We ran PET-OMAD-S+D3(BJ) (machine-learned potential) on potassium tetraselenoantimonate (K3SbSe4) [R3c, no. 161] (remark: doubtful) and found that its atomic volume is 28.5 Å³/atom. Experimentally, it has a volume of 31.74 Å³/atom (diffraction).

We ran PET-MAD-S 1.6 (machine-learned potential) on Sr2Ti2O3Se3 [Cmmm] (at 4.5 GPa) and found that its atomic volume is 17.6 Å³/atom.

When CrFe4B2Si [I4/mcm, no. 140] (pressure: 10 GPa) is calculated with MACE-MPA-0 (machine-learned potential), the atomic volume is 9.2 Å³/atom.

We ran MACE-MPA-0 (machine-learned potential) on Al5As4Sb [Cm, no. 8] and found that its bulk elastic modulus is 74 GPa.

When CoNi4Cu5 [P-6m2, no. 187] (biaxially strained by +3% in the (0001) plane, cell otherwise fixed) is calculated with DFT-PBEsol, the mean distance to the closest neighbouring atom is 2.521 Å, the shortest Cu–neighbor distance in the first coordination shell is 2.519 Å and the distance from Cu to its farthest first-shell neighbor is 2.543 Å.

We ran DFT-PBE on La2Pb [P63/mmc] (remark: without LO-TO splitting) and found that its highest-frequency Γ mode without LO–TO splitting is 107 1/cm.

When BiGa3N4 [Pm, no. 6] is calculated with GFN1-xTB (tight binding), the min. optical phonon freq. at Γ (imag. as negative) is 62.57 1/cm.

When WTiMo2Te8 [Pm, no. 6] is calculated with DFT-PBE (remark: doubtful: it includes the strain energy of another functional's geometry), the formation enthalpy is -0.27 eV atom⁻¹.

When HfNbTi2O8 [P422, no. 89] is calculated with revTPSS, the magnetic moment per atom is 0.08 μ_B/atom.

When Sb2WO6 [Aea2, no. 41] ((010) biaxial strain, ε = -1%) is calculated with DFT-PBEsol, the strain energy is 1.109 meV/atom and the avg. in-plane stress (+ = tension) is -1.254 GPa.

We ran DFT-PBE on Ni4AlSi [P-6m2, no. 187] and found that its formation enthalpy is -0.48 eV atom⁻¹.

We ran GFN1-xTB (tight binding) on InGa3O6 [R-3, no. 148] (12% unlike-species pairs, R-3 ordering) and found that its energy relative to the R3 ordering is 22.76 meV/atom.

We ran rev-vdW-DF2 on LiAuTaCl6 [R3, no. 146] (pressure: 0.5 GPa) and found that its atomic volume is 22.5 Å³/atom.

We ran DFT-PBE on CsReS4 [I4_1/amd, no. 141] and found that its electron band mass is 0.97 m₀.

We ran MACE-MPA-0 (machine-learned potential) on LiAu2N [P4/mmm, no. 123] and found that its GH is 21.46 GPa, its VRH-averaged elastic modulus E is 57.78 GPa, its second-order elastic constant C11 is 146.6 GPa, its second-order elastic constant C12 is 51.18 GPa, its second-order elastic constant C13 is 24.35 GPa and its second-order elastic constant C33 is 93.43 GPa.

When B1 zirconium(III) nitride is calculated with DFT (LDA), the electronic density of states near the Fermi level (within about 0.2 eV) is 0.314 states/eV per atom, the Fermi velocity averaged over the Fermi surface is 10.65 10⁵ m/s, the GH is 169.5 GPa, the VRH-averaged elastic modulus E is 424.6 GPa, the second-order elastic constant C11 is 626.1 GPa and the second-order elastic constant C12 is 115.7 GPa. As measured, ZrN (Fm-3m) has a shear modulus of 160 GPa, a Young's modulus of 510 GPa (fcc), a C11 of 471 GPa (rock salt) and a C12 of 88 GPa (295 K, neutron scattering).

When InGaN2 [Cm] (-1.2% biaxial strain in the (010) plane) is calculated with PET-OMAD-S (machine-learned potential), the atomic volume is 13.1 Å³/atom.

When Hf2WCrN2 [P4mm, no. 99] is calculated with DFT-PBEsol, the atomic volume is 12.3 Å³/atom.

When HgZn4S5 [R3m] is calculated with DFT-PBE, the atomic volume is 21.4 Å³/atom.

We ran DFT-PBE on LaPb2TaO6 [C2/m, no. 12] ((001) biaxial strain, ε = -1.2%) and found that its harmonic mean of the directional hole effective masses is 0.905 m₀.

When SnGe [R-3m, no. 166] ((0001) biaxial strain, ε = +1%) is calculated with PET-MAD-S 1.6 (machine-learned potential), the strain energy is 1.431 meV/atom and the avg. in-plane stress (+ = tension) is 0.799 GPa.

When TaWC2 [P-3m1] is calculated with PBE+SOC, the electronic density of states near the Fermi level (within about 0.2 eV) is 0.482 states/eV per atom and the Fermi velocity averaged over the Fermi surface is 4.294 10⁵ m/s.

When Bi5SbSe2Te7 [P3m1, no. 156] ((0001) biaxial strain, ε = +0.5%) is calculated with r2SCAN+D3(BJ), the strain component in the direction normal to (0001) is -0.565 %.

When monoclinic tungstic oxide [P2_1/c, no. 14] (+1.2% shear, axes [010] and [100]) is calculated with DFT-PBEsol (remark: doubtful: the cells may differ in a second way, such as a distortion that only some of them made, so their differences needn't come from the stated change), the harmonic mean of the directional hole effective masses is 1.931 m₀, the strain energy is 1.633 meV/atom and the tangential stress is 0.897 GPa.

We ran vdW-DF2 on LiAgGa2 [Fm-3m, no. 225] and found that its atomic volume is 19.8 Å³/atom.

When LiAu2Sb2 [I4/mmm, no. 139] is calculated with PET-MAD-S 1.6 (machine-learned potential), the atomic volume is 25.2 Å³/atom.

When Sc2AlN3 [Immm, no. 71] (biaxially strained by +3% in the (001) plane, cell otherwise fixed) is calculated with DFT-PBEsol, the harmonic mean of the directional hole effective masses is 0.426 m₀, the strain energy is 29.40 meV/atom and the avg. in-plane stress (+ = tension) is 14.54 GPa.

We ran PBE+D3(BJ) on BiSbS3 [R3m, no. 160] (-3% uniaxial deformation along [1-100]) and found that its strain energy is 5.289 meV/atom and its uniaxial stress (tension positive) is -2.196 GPa.

When Ba3SnI8 [P3m1, no. 156] is calculated with DFT (LDA), the calculated direct band gap is 1.802 eV.

We ran DFT-PBE on Sc4AlN5 [I4/mmm] (at 2.5 GPa) and found that its min. optical phonon freq. at Γ (imag. as negative) is -54.81 1/cm.

We ran rVV10 on Sn2BiTaO6 [Pmm2, no. 25] and found that its min. optical phonon freq. at Γ (imag. as negative) is -165.1 1/cm.

We ran DFT-PBE on TaSi2C3 [P3m1, no. 156] and found that its ρ0 × λ (∥ c) is 14.78 10⁻¹⁶ Ω m².